Simulation summary

Compound, Symmetry, System, Functional, Volume [Å³ per atom], experimental value
rhombohedral C₄H₆N₄O₄, "R3̄, No. 148", at 4 GPa, MACE-MPA-0+D3(BJ) (machine-learned potential), 8.5, "C4H6N4O4 (R-3) at ambient pressure: volume 9.41 Å³/atom (293 K, diffraction)"